Calculated properties

Crystal, Space group, System, Theory, Remark, Result, measured
rock salt SrSe, "Fm-3m, No. 225", -, LAK, -, isotropic shear modulus 30.6 GPa; isotropic Young's modulus 75.3 GPa; isotropic Poisson's ratio 0.231; elastic constant C11 106 GPa; elastic constant C12 17.0 GPa; elastic constant C13 17.0 GPa, -
alpha-ZrW2O8, -, -, LAK, -, lattice constant a 9.240 Å, a = 9.155 Å (diffraction)
rhodochrosite (MnCO3), "R-3c, No. 167", -, revPBE, -, calculated band gap 2.71 eV, -
Rh2 Sn1 V1, "I4/mmm, No. 139", -, HSE, -, formation energy -0.79 eV per atom, -
D023 HfAl3, -, -, optB88-vdW, -, lattice constant a 3.996 Å; lattice constant c 17.204 Å, "a = 3.989, c = 17.156 Å (ZrAl3 type)"
ScAg2, I4/mmm, -, MS2, -, lattice constant a 3.511 Å; lattice constant c 8.891 Å, "a = 3.519, c = 8.992 Å (MoSi2 type)"
Ba2YInSe5, Cmc21, -, MS2, -, formation energy -1.76 eV per atom, -
rock salt KI, -, -, HSEsol, -, calculated least direct gap 4.87 eV, band gap 6.2 eV (rocksalt)
Br2 Fe1, "P-3m1, No. 164", -, revPBE, it relaxed far from the starting structure, net magnetic moment 1.33 μB per atom, "saturation moment per atom 1.416 μB (in a saturating field, 4.2 K, magnetization above the metamagnetic transition at 3.15 T)"
beta-brass (CuZn), Pm-3m, -, GGA-PBE, -, volume 13.0 Å³ per atom, volume 12.77 Å³/atom (diffraction)
rock salt VO, -, -, HSE, in its own antiferromagnetic order, net magnetic moment 0.00 μB per atom, -
Nd10OSe14, I41/acd, -, PBE+D3, 4f levels left out, calculated least direct gap 1.41 eV, -
Fe2 Mg1 O4, "Imma, No. 74", -, LDA, "the same as without the splitting, since it is a metal in LDA", highest phonon at Γ with LO-TO splitting 646 cm⁻¹, -
Bi2Mo3O12, P21/c, on the r2SCAN structure, r²SCANh, -, calculated band gap 3.58 eV, band gap 2.88 eV
Cd1 Cs2 Ge3 S8, "P2_12_12_1, No. 19", -, BLYP, it relaxed far from the starting structure, calculated least direct gap 2.07 eV, band gap 3.38 eV (orthorhombic)
perovskite KCoF3, -, -, vdW-DF2, -, spin moment of Co 2.51 μB, "ordered moment 3.3 μB (perovskite, for Co)"